Simulation summary

At the r2SCAN+rVV10 level, Y4SnN3 in #194 shows a volume of 17.5 Å³ per atom.
According to r2SCAN+rVV10, HgAu2GeTe3S in Cm has a volume of 28.3 Å³ per atom.
At the r2SCAN+rVV10 level, ZnNiSi2O6 in C2/c shows a volume of 10.6 Å³ per atom.
According to r2SCANh, B1 YN has a volume of 14.6 Å³ per atom. Measurements on it find a volume of 14.50 Å³/atom (diffraction).
According to r2SCAN+rVV10, Mg4NiIn8Sn3As16 in #119 has a volume of 27.0 Å³ per atom.
At the DFT (r2SCAN) level, Co3Al2B2 in #65 shows a volume of 9.6 Å³ per atom.
According to hybrid DFT (HSE06), Ca2NF in #166 has a volume of 15.5 Å³ per atom.
At the DFT (r2SCAN) level, FePd2Pt5 in #139 shows a volume of 14.9 Å³ per atom.
At the DFT (r2SCAN) level, Bi7GaV24O72 in #5 shows a volume of 14.9 Å³ per atom.
According to DFT (r2SCAN), Ti3Pd4 in #63 has a volume of 15.4 Å³ per atom.
At the DFT (r2SCAN) level, FeNi2 in #141 shows a volume of 11.0 Å³ per atom.
According to DFT (r2SCAN), FePdSb6 in #12 has a volume of 24.7 Å³ per atom.
According to r2SCAN+rVV10, inverse perovskite Ti3InN has a volume of 14.6 Å³ per atom.
At the DFT (r2SCAN) level, YMgZn in P-62m shows a volume of 22.6 Å³ per atom.
At the DFT (r2SCAN) level, Ni3RuSi4 in #146 shows a volume of 11.5 Å³ per atom.
At the r2SCAN+rVV10 level, Sc3InS in #62 shows a volume of 21.5 Å³ per atom.
According to DFT (r2SCAN), CaAu3Ga3 in P21/m has a volume of 19.2 Å³ per atom.
According to DFT (r2SCAN), Ti3TaC2 in R-3m has a volume of 13.4 Å³ per atom.
According to r2SCAN+rVV10, HfZn in #221 has a volume of 17.4 Å³ per atom.
According to r2SCAN+rVV10, Bi2Se in #164 has a volume of 31.1 Å³ per atom.
According to DFT (r2SCAN), BaGeN2 in #64 has a volume of 16.6 Å³ per atom.
According to DFT (r2SCAN), CrB-type VB in Cmcm has a volume of 9.0 Å³ per atom. Experiment gives it a volume of 9.43 Å³/atom (diffraction).
According to r2SCAN+rVV10, Ag2SnTe2Se in #36 has a volume of 31.0 Å³ per atom.
According to DFT (r2SCAN), YPtSb in #216 has a volume of 23.8 Å³ per atom. Measurements on YPtSb (F-43m) find a volume of 23.05 Å³/atom (diffraction).